When trigonal Na6OTe2 [P-3m1] is calculated with vdW-DF3-opt2, the volume per atom is 23 Å³/atom.
We ran PBEsol on trigonal TiHfOS [P-3m1] and found that its volume per atom is 13 Å³/atom.
When wurtzite AlSb [P6_3mc] is calculated with r2SCAN, the volume per atom is 30 Å³/atom. As measured, AlSb (F-43m) has a volume of 28.86 Å³/atom (diffraction).
We ran HSE06 on orthorhombic Nb5Ge [Cmmm] and found that its volume per atom is 17 Å³/atom.